First-principles data

Q: What does r²SCAN+U give for rhombohedral Rb2NaVF6 (space group R-3m, rhombohedral)?
A: The mean phonon frequency ⟨ω⟩ for Rb atoms is 87 1/cm, the mean phonon frequency ⟨ω⟩ for Na atoms is 215 1/cm, the mean phonon frequency ⟨ω⟩ for V atoms is 329 1/cm and the mean phonon frequency ⟨ω⟩ for F atoms is 255 1/cm.

Task: estimate the r²SCAN+rVV10 result for monoclinic ordered SnSe0.25S0.75 (space group Pm, monoclinic).
Answer: mean phonon frequency ⟨ω⟩ for Sn atoms 93 1/cm, mean phonon frequency ⟨ω⟩ for Se atoms 127 1/cm and mean phonon frequency ⟨ω⟩ for S atoms 203 1/cm

Q: What does r2SCAN give for monoclinic Y(CH3ON)2(HCO2)3 (space group C2, monoclinic)?
A: The mean phonon frequency ⟨ω⟩ for N atoms is 642 1/cm, the mean phonon frequency ⟨ω⟩ for H atoms is 1667 1/cm, the mean phonon frequency ⟨ω⟩ for Y atoms is 184 1/cm, the mean phonon frequency ⟨ω⟩ for C atoms is 908 1/cm and the mean phonon frequency ⟨ω⟩ for O atoms is 471 1/cm.

Task: estimate the r2SCAN result for HfFeRuSn (space group F-43m).
Answer: average phonon frequency 173 1/cm, ΘD from the first moment of the phonon DOS 331 K, largest gap in the phonon spectrum 0 1/cm, phonon zero-point energy EZP 32.1 meV per atom and mass-specific isochoric heat capacity at 298 K 0.207 J g⁻¹ K⁻¹

Q: What does r2SCAN give for cubic Fe3Si (space group Fm-3m, cubic)?
A: The mean phonon frequency ⟨ω⟩ for Fe atoms is 226 1/cm and the mean phonon frequency ⟨ω⟩ for Si atoms is 264 1/cm.

Task: estimate the r2SCAN result for tetragonal CuIn2S4 (space group I-4, tetragonal).
Answer: mean phonon frequency ⟨ω⟩ for Cu atoms 133 1/cm, mean phonon frequency ⟨ω⟩ for In atoms 117 1/cm and mean phonon frequency ⟨ω⟩ for S atoms 234 1/cm

Task: estimate the r2SCAN result for famatinite (Cu3SbS4).
Answer: mean phonon frequency ⟨ω⟩ for Cu atoms 116 1/cm, mean phonon frequency ⟨ω⟩ for Sb atoms 137 1/cm and mean phonon frequency ⟨ω⟩ for S atoms 248 1/cm

Q: What does r2SCAN give for cubic MgCo2S4 (space group Fd-3m, cubic)?
A: The mean phonon frequency ⟨ω⟩ for Mg atoms is 278 1/cm, the mean phonon frequency ⟨ω⟩ for Co atoms is 255 1/cm and the mean phonon frequency ⟨ω⟩ for S atoms is 290 1/cm.

Task: estimate the r2SCAN result for hexagonal GdCo3B2 (space group P6/mmm, hexagonal).
Answer: mean phonon frequency ⟨ω⟩ for Gd atoms 120 1/cm, mean phonon frequency ⟨ω⟩ for Co atoms 234 1/cm and mean phonon frequency ⟨ω⟩ for B atoms 503 1/cm

Task: estimate the r2SCAN result for orthorhombic LaRhSi2 (space group Cmcm, orthorhombic).
Answer: mean phonon frequency ⟨ω⟩ for La atoms 112 1/cm, mean phonon frequency ⟨ω⟩ for Rh atoms 148 1/cm and mean phonon frequency ⟨ω⟩ for Si atoms 252 1/cm

Task: estimate the r2SCAN result for monoclinic Ca2FeN2 (space group C2/m, monoclinic).
Answer: mean phonon frequency ⟨ω⟩ for Ca atoms 215 1/cm, mean phonon frequency ⟨ω⟩ for Fe atoms 237 1/cm and mean phonon frequency ⟨ω⟩ for N atoms 434 1/cm

Task: estimate the r2SCAN result for rhombohedral Li4Y3BiSe8 (space group R-3m, rhombohedral).
Answer: mean phonon frequency ⟨ω⟩ for Li atoms 173 1/cm, mean phonon frequency ⟨ω⟩ for Y atoms 139 1/cm, mean phonon frequency ⟨ω⟩ for Bi atoms 78 1/cm and mean phonon frequency ⟨ω⟩ for Se atoms 128 1/cm

Q: What does r2SCAN give for hexagonal TbInO3 (space group P6_3cm, hexagonal)?
A: The mean phonon frequency ⟨ω⟩ for Tb atoms is 138 1/cm, the mean phonon frequency ⟨ω⟩ for In atoms is 180 1/cm and the mean phonon frequency ⟨ω⟩ for O atoms is 416 1/cm.

Task: estimate the r2SCAN result for UCo2P2 (space group P4/nmm).
Answer: mean phonon frequency ⟨ω⟩ for U atoms 104 1/cm, mean phonon frequency ⟨ω⟩ for Co atoms 221 1/cm and mean phonon frequency ⟨ω⟩ for P atoms 313 1/cm

Q: What does r²SCAN+rVV10 give for Sr2Ca2BiSbO (space group I4mm)?
A: The mean phonon frequency ⟨ω⟩ for Sr atoms is 106 1/cm, the mean phonon frequency ⟨ω⟩ for Ca atoms is 190 1/cm, the mean phonon frequency ⟨ω⟩ for Bi atoms is 77 1/cm, the mean phonon frequency ⟨ω⟩ for Sb atoms is 102 1/cm and the mean phonon frequency ⟨ω⟩ for O atoms is 286 1/cm.

Task: estimate the r2SCAN result for rhombohedral ordered Ba0.5Ca0.5F (space group R-3m, rhombohedral).
Answer: mean phonon frequency ⟨ω⟩ for Ba atoms 91 1/cm, mean phonon frequency ⟨ω⟩ for Ca atoms 152 1/cm and mean phonon frequency ⟨ω⟩ for F atoms 217 1/cm

Experiment gives Ru2TiGe (Fm-3m) a Debye temperature of 487 K (polycrystal, calorimetric, low-temperature heat capacity).
Task: estimate the r2SCAN result for Ru2TiGe (space group Fm-3m).
Answer: average phonon frequency 209 1/cm, ΘD from the first moment of the phonon DOS 401 K, largest gap in the phonon spectrum 0 1/cm, phonon zero-point energy EZP 38.9 meV per atom and mass-specific isochoric heat capacity at 298 K 0.283 J g⁻¹ K⁻¹

Q: What does r2SCAN give for rhombohedral Sc6MoO12 (space group R-3, rhombohedral)?
A: The mean phonon frequency ⟨ω⟩ for Sc atoms is 272 1/cm, the mean phonon frequency ⟨ω⟩ for Mo atoms is 252 1/cm and the mean phonon frequency ⟨ω⟩ for O atoms is 435 1/cm.

Task: estimate the r2SCAN result for hexagonal BaMnH9 (space group P6_3/mmc, hexagonal).
Answer: mean phonon frequency ⟨ω⟩ for Ba atoms 77 1/cm, mean phonon frequency ⟨ω⟩ for Mn atoms 291 1/cm and mean phonon frequency ⟨ω⟩ for H atoms 1111 1/cm

Q: What does r²SCAN+U give for triclinic MgCoGe2O6 (space group P-1, triclinic)?
A: The mean phonon frequency ⟨ω⟩ for Mg atoms is 311 1/cm, the mean phonon frequency ⟨ω⟩ for Co atoms is 213 1/cm, the mean phonon frequency ⟨ω⟩ for Ge atoms is 297 1/cm and the mean phonon frequency ⟨ω⟩ for O atoms is 482 1/cm.

Q: What does r2SCAN give for Sr4Al6O12Se (space group I-43m)?
A: The mean phonon frequency ⟨ω⟩ for Sr atoms is 122 1/cm, the mean phonon frequency ⟨ω⟩ for Al atoms is 500 1/cm, the mean phonon frequency ⟨ω⟩ for O atoms is 468 1/cm and the mean phonon frequency ⟨ω⟩ for Se atoms is 102 1/cm.

Q: What does r2SCAN give for monoclinic Na2WTe4O12 (space group C2/c, monoclinic)?
A: The mean phonon frequency ⟨ω⟩ for Na atoms is 176 1/cm, the mean phonon frequency ⟨ω⟩ for W atoms is 190 1/cm, the mean phonon frequency ⟨ω⟩ for Te atoms is 178 1/cm and the mean phonon frequency ⟨ω⟩ for O atoms is 421 1/cm.

Q: What does r²SCAN+U give for Ti7O13 (space group P-1)?
A: The mean phonon frequency ⟨ω⟩ for Ti atoms is 290 1/cm and the mean phonon frequency ⟨ω⟩ for O atoms is 433 1/cm.

Q: What does r²SCAN+rVV10 give for rhombohedral HfNCl (space group R-3m, rhombohedral)?
A: The mean phonon frequency ⟨ω⟩ for Hf atoms is 159 1/cm, the mean phonon frequency ⟨ω⟩ for N atoms is 587 1/cm and the mean phonon frequency ⟨ω⟩ for Cl atoms is 194 1/cm.

Q: What does r2SCAN give for pseudocubic Si3P4 (space group P-43m, cubic)?
A: The mean phonon frequency ⟨ω⟩ for Si atoms is 343 1/cm and the mean phonon frequency ⟨ω⟩ for P atoms is 293 1/cm.

Q: What does r2SCAN give for rhombohedral ordered In1.5Ga0.5O3 (space group R-3, rhombohedral)?
A: The mean phonon frequency ⟨ω⟩ for In atoms is 176 1/cm, the mean phonon frequency ⟨ω⟩ for Ga atoms is 232 1/cm and the mean phonon frequency ⟨ω⟩ for O atoms is 439 1/cm.

Task: estimate the r2SCAN result for hexagonal Ga2(SeO3)3 (space group P6_3/m, hexagonal).
Answer: mean phonon frequency ⟨ω⟩ for Ga atoms 226 1/cm, mean phonon frequency ⟨ω⟩ for Se atoms 253 1/cm and mean phonon frequency ⟨ω⟩ for O atoms 462 1/cm

Q: What does r2SCAN give for orthorhombic BaCdO2 (space group Pnma, orthorhombic)?
A: The mean phonon frequency ⟨ω⟩ for Ba atoms is 107 1/cm, the mean phonon frequency ⟨ω⟩ for Cd atoms is 125 1/cm and the mean phonon frequency ⟨ω⟩ for O atoms is 307 1/cm.

Q: What does r2SCAN give for monoclinic Cu2In2SiS6 (space group Cc, monoclinic)?
A: The mean phonon frequency ⟨ω⟩ for Cu atoms is 89 1/cm, the mean phonon frequency ⟨ω⟩ for In atoms is 117 1/cm, the mean phonon frequency ⟨ω⟩ for Si atoms is 409 1/cm and the mean phonon frequency ⟨ω⟩ for S atoms is 255 1/cm.

Q: What does r²SCAN+rVV10 give for tetragonal BaMg2Sb2 (space group I4/mmm, tetragonal)?
A: The mean phonon frequency ⟨ω⟩ for Ba atoms is 59 1/cm, the mean phonon frequency ⟨ω⟩ for Mg atoms is 224 1/cm and the mean phonon frequency ⟨ω⟩ for Sb atoms is 98 1/cm.

Task: estimate the r2SCAN result for orthorhombic La2CuInS5 (space group Cmc2_1, orthorhombic).
Answer: mean phonon frequency ⟨ω⟩ for La atoms 108 1/cm, mean phonon frequency ⟨ω⟩ for Cu atoms 121 1/cm, mean phonon frequency ⟨ω⟩ for In atoms 111 1/cm and mean phonon frequency ⟨ω⟩ for S atoms 225 1/cm

Task: estimate the r²SCAN+U result for orthorhombic (VO)2P2O7 (space group Pbcn, orthorhombic).
Answer: mean phonon frequency ⟨ω⟩ for V atoms 336 1/cm, mean phonon frequency ⟨ω⟩ for P atoms 645 1/cm and mean phonon frequency ⟨ω⟩ for O atoms 516 1/cm